Calculations on CeRu4P12 (cerium ruthenium phosphide) in Im-3, no. 204 with r2SCAN+rVV10 yield a spin moment of cerium of 0.67 Bohr magnetons.

Calculations on intermetallic CeNi2Al3 in P6/mmm, no. 191 with revTPSS yield a spin moment of cerium of 0.00 Bohr magnetons.

Calculations on CeRhIn5 in P4/mmm with revPBE yield a spin moment of cerium of 0.76 Bohr magnetons. As measured, it has an ordered moment of 0.54 μB (tetragonal HoCoGa5-type, single crystal, for Ce, 1.5 K, unpolarized single-crystal neutron diffraction).

Calculations on skutterudite CeOs4P12 with rev-vdW-DF2 yield a spin moment of cerium of 0.00 Bohr magnetons.

Calculations on intermetallic CePt in Cmcm, no. 63 with vdW-DF-cx yield a spin moment of cerium of 0.49 Bohr magnetons.